First-principles data

Crystal	Space group	System	Method	Remark	Result	experiment
antimony selenide (Sb2Se3)	-	2D sheet, -1% biaxial strain in its plane	HSE06 hybrid DFT	-	computed band gap 1.26 eV	-
ordered In0.75Al0.25N	#6	+3% biaxial strain in the (001) plane	PBEsol+D3(BJ)	-	computed band gap 0.25 eV	-
ordered Sn0.75Si0.25C	#215	-	r2SCAN meta-GGA	-	computed band gap 1.97 eV	-
InPd2Sb	#51	-2% biaxial strain in the (010) plane	DFT (PBEsol)	-	density of states within about 0.2 eV of the Fermi level 0.411 states/eV per atom	-
SnCrTe3	-	2D sheet	RPBE	-	ionization energy 4.68 eV	-
Hf4Se3S5	-	sheet, -2.4% biaxial strain in its plane	HSE06@PBE	-	ionization energy 6.04 eV	-
ordered In0.5Ga0.5SnO3	#146	-	DFT (PBEsol)	-	electron effective mass 1.00 electron masses	-
ordered Zr0.5Ti0.5Si2	#12	-	r2SCAN meta-GGA	-	density of states within about 0.4 eV of the Fermi level 0.278 states/eV per atom	-
WPCl	-	sheet, +1% biaxial strain in its plane	DFT (PBE)	doubtful	ionization energy 6.23 eV	-
NaH	Fm-3m	-	PBE+D3(BJ)	-	computed smallest direct gap 4.767 eV	-
PbNiCu2	#225	-	r2SCAN+rVV10	-	lowest optical phonon at the zone centre (negative if imaginary) 113.8 cm⁻¹	-
VNb4AlN6	#156	-	r2SCAN meta-GGA	-	density of states within about 0.4 eV of the Fermi level 0.485 states/eV per atom	-
cesium silver antimony bromide (Cs2AgSbBr6)	#123	at 6 GPa	DFT (PBEsol)	-	density of states within about 0.2 eV of the Fermi level 0.127 states/eV per atom	-
ordered GaP0.5As0.5	#31	+2% biaxial strain in the (001) plane	GW (G0W0 from PBE)	-	computed band gap 1.58 eV	unstrained GaP0.5As0.5 (alloy, F-43m): band gap = 2.0 eV (300 K)
TaTi	#65	+3% biaxial strain in the (001) plane, other dimensions held	EAM (force field)	without LO-TO splitting	highest zone-center phonon 225 cm⁻¹	-
WMoS2Se2	P3m1	-1% uniaxial strain along [11-20]	GFN1-xTB (tight binding)	doubtful	electron effective mass 1.00 electron masses	-
La5N4Sb	#12	-1.5% biaxial strain in the (010) plane	vdW-DF-cx	-	density of states within about 0.2 eV of the Fermi level 0.178 states/eV per atom	-
barium iron niobate (Ba2FeNbO6)	#123	-	DFT (PBEsol)	not the ground state	volume 13.0 Å³ per atom	-
HfGeSi2O8	#119	-	DFT (PBEsol)	-	electron effective mass 0.38 electron masses	-
NaSn2As2	R-3m	+1.2% uniaxial strain along [1-100]	DFT (PBEsol)	-	lattice constant c 27.44 Å; density 5.346 g/cm³; mean distance to the nearest neighbour 2.761 Å; shortest distance from Na to its first shell of neighbours 3.072 Å; longest distance from Na to its first shell of neighbours 3.087 Å; mean transverse strain -0.368 %	unstrained NaSn2As2 (trigonal layered, SnAs bilayers, R-3m): a = 4.004, c = 27.594 Å (hexagonal setting, powder XRD)
ordered W0.125Mo0.875	#10	+0.8% biaxial strain in the (100) plane	EAM (force field)	-	volume 15.8 Å³ per atom	-
ordered Sc0.375Ga0.25Al0.375N	#6	-	DFT-LDA	-	electron effective mass 0.31 electron masses	-
Ni2GeSi	P21	-	DFT-LDA	-	formation energy -0.35 eV per atom	-
ordered Ge0.5Si0.5O2	#113	+1.2% biaxial strain in the (001) plane	HSE06@PBE	-	computed band gap 4.82 eV	-
SnPbSi6	P-42m	-	GFN1-xTB (tight binding)	-	shear modulus (Hill average) 28.62 GPa; Young's modulus (Hill average) 75.88 GPa; elastic constant C11 99.42 GPa; elastic constant C12 57.83 GPa; elastic constant C13 58.07 GPa; elastic constant C33 106.2 GPa	-
anti-K2NiF4-type Bi2Ca4O	-	+1.5% uniaxial strain along [001]	PBE+D3(BJ)	-	energy relative to the unstrained cell 1.406 meV/atom; uniaxial stress, positive in tension 1.118 GPa	-
BaV2O4	Pca21	-	r2SCAN meta-GGA	-	magnetic moment 0.00 μB per atom	-
InTaO4	Cmmm	+1% biaxial strain in the (100) plane	DFT (PBEsol)	-	computed band gap 2.34 eV	-
TiWS3Se	P3m1	+0.75% biaxial strain in the (0001) plane	GFN1-xTB (tight binding)	-	density of states within about 0.2 eV of the Fermi level 0.435 states/eV per atom; energy relative to the unstrained cell 1.167 meV/atom; mean in-plane stress, positive in tension 1.440 GPa	-
HfSSe	-	2D sheet	DFT (PBE)	-	ionization energy 5.62 eV	-
silver copper sulfide (AgCuS)	#62	-	DFT (PBE)	-	longest distance from Cu to its first shell of neighbours 2.335 Å	-
ordered Ba0.5Sr0.5RuO3	#38	-2.4% biaxial strain in the (001) plane	revTPSS	-	density of states within about 0.2 eV of the Fermi level 0.612 states/eV per atom	-